Simulation summary

| Crystal | Symmetry | Case | Method | Remark | Volume [A^3/atom] | experiment |
|---|---|---|---|---|---|---|
| trigonal Cd2MgS3 | P3m1, no. 156 | - | DFT-LDA | - | 23 | - |
| monoclinic In6P5Sb | Cm, no. 8 | -1% uniaxial strain parallel to [100] | PET-OMAD-S (machine-learned potential) | - | 27 | - |
| trigonal N8Nb4Ta3Zr | P3m1, no. 156 | - | DFT (PBE) | - | 11 | - |
| monoclinic CoFe3Ni2 | C2/m, no. 12 | (001) in-plane biaxial strain of +2% | SevenNet-0 (machine-learned potential) | - | 12 | - |
| rhombohedral O6SiSnZn2 | R3, no. 146 | (0001) in-plane biaxial strain of +3% | rigid-ion Morse (force field) | - | 11 | - |
| monoclinic Br2I2InLi | P2/m, no. 10 | (100) in-plane biaxial strain of +2% | PET-OMAD-S+D3(BJ) (machine-learned potential) | - | 29 | - |
| ZrTa2C3 | P21/m | -0.5% uniaxial strain along [001] | r2SCAN meta-GGA | - | 12 | - |
| tetragonal Mo3P | I-42m, no. 121 | - | PET-OMat-S (machine-learned potential) | - | 15 | volume = 14.46 Å³/atom (173 K, diffraction) |
| WMo3S4Se4 | P3m1 | -3% uniaxial strain along [11-20] | GFN1-xTB (tight binding) | doubtful: it relaxed to a cell whose proportions differ from the given one's by over 8% | 18 | - |
| α-Sn | Fd-3m, no. 227 | - | GFN1-xTB (tight binding) | - | 34 | volume = 34.19 Å³/atom (diffraction) |
| tetragonal ordered Sc0.5In0.5N | P4/mmm, no. 123 | - | DFT-LDA | - | 12 | - |
| cubic CSi7 | P-43m, no. 215 | - | DFT (PBE) | - | 18 | - |